Simulation summary

According to hybrid DFT (HSE06), CaPd<sub>2</sub>Ag<sub>4</sub> (I4/mmm, tetragonal) has a theoretical E<sub>gap</sub> of 0.0 eV. According to hybrid DFT (HSE06), MoRhCu (Imm2, orthorhombic) has a theoretical E<sub>gap</sub> of 0.0 eV. According to evGW@r2SCAN, Sc<sub>2</sub>InAlN<sub>4</sub> (Pm, monoclinic) has a theoretical E<sub>gap</sub> of 3.1 eV. At the hybrid DFT (HSE06) level, InCu2BTe4 (No. 82) shows a theoretical E<sub>gap</sub> of 1.7 eV. According to HSE03, Ge<sub>3</sub>Sb<sub>2</sub>SeTe<sub>5</sub> (R3m, rhombohedral) has a theoretical E<sub>gap</sub> of 0.0 eV. According to DFT (LDA), C<sub>6</sub>H<sub>4</sub>ClNO<sub>2</sub> (P1, triclinic) has a theoretical E<sub>gap</sub> of 3.0 eV. At the hybrid DFT (HSE06) level, La<sub>2</sub>MnCoSi<sub>6</sub> (Amm2, orthorhombic) (ε<sub>biax</sub> = -2.25% in the (001) plane) shows a theoretical E<sub>gap</sub> of 0.0 eV. In the lab, unstrained TeO3 (R-3c) shows a band gap of 3.1 eV (reanalysis of a published diffuse reflectance spectrum). At the DFT (r2SCAN) level, tellurium trioxide (R-3c, rhombohedral) (ε<sub>biax</sub> = -3% in the (11-20) plane) shows a theoretical E<sub>gap</sub> of 2.3 eV. At the rMS-RPBEl level, BaCaAg<sub>4</sub>Si<sub>4</sub> (Cmmm, orthorhombic) shows a theoretical E<sub>gap</sub> of 0.0 eV. At the r2SCAN+D3(BJ)-ATM level, CuAl3P2Se2 (P-4m2) (+2% biaxial strain in the (001) plane) shows a theoretical E<sub>gap</sub> of 1.1 eV. According to hybrid DFT (HSE06), Ca<sub>5</sub>B<sub>3</sub>O<sub>9</sub>F (Cm, monoclinic) (under uniaxial strain of +0.75% in the [010] direction) has a theoretical E<sub>gap</sub> of 6.0 eV. At the SCAN level, Cs<sub>4</sub>SiGeS<sub>6</sub> (Cm, monoclinic) shows a theoretical E<sub>gap</sub> of 2.9 eV. According to r2SCAN+rVV10, Pd<sub>2</sub>AlGa (P4/mmm, tetragonal) has a theoretical E<sub>gap</sub> of 0.0 eV. According to DFT (r2SCAN), La<sub>2</sub>AlTe (P4/mmm, tetragonal) (at the lattice parameters of La<sub>2</sub>GaTe) has a theoretical E<sub>gap</sub> of 0.0 eV. According to LAK, alpha′-Ag3In (Pm-3m) (+1% uniaxial strain along [111], other dimensions held) has a theoretical E<sub>gap</sub> of 0.0 eV. According to DFT (r2SCAN), Sn<sub>3</sub>Si<sub>7</sub> (Imm2, orthorhombic) has a theoretical E<sub>gap</sub> of 0.0 eV. According to DFT (r2SCAN), SrNbIr2Al (I-4m2) has a theoretical E<sub>gap</sub> of 0.0 eV. At the hybrid DFT (HSE06) level, Bi4As2Se3S (Cm) shows a theoretical E<sub>gap</sub> of 0.6 eV. According to GFN1-xTB (tight binding), titanium monoselenide (P-6m2, hexagonal) has a theoretical E<sub>gap</sub> of 0.0 eV. At the HISS+SOC level, MgIn2ZnF6 (Fm-3m) shows a theoretical E<sub>gap</sub> of 3.9 eV. At the HSE12 level, CaIn<sub>4</sub>Sb<sub>2</sub> (C2/m, monoclinic) shows a theoretical E<sub>gap</sub> of 0.0 eV. According to PBEsol+DMFT, LaRh<sub>3</sub>Al<sub>2</sub> (P6/mmm, hexagonal) (at the lattice parameters of LaAg<sub>3</sub>Al<sub>2</sub>) has a theoretical E<sub>gap</sub> of 0.0 eV. According to optB88-vdW, tricopper silicide (Pm-3m, cubic) (at the lattice parameters of Cu<sub>3</sub>Ge) has a theoretical E<sub>gap</sub> of 0.0 eV. At the TPSS level, Y<sub>3</sub>RuZn<sub>2</sub> (P4/mmm, tetragonal) shows a theoretical E<sub>gap</sub> of 0.0 eV.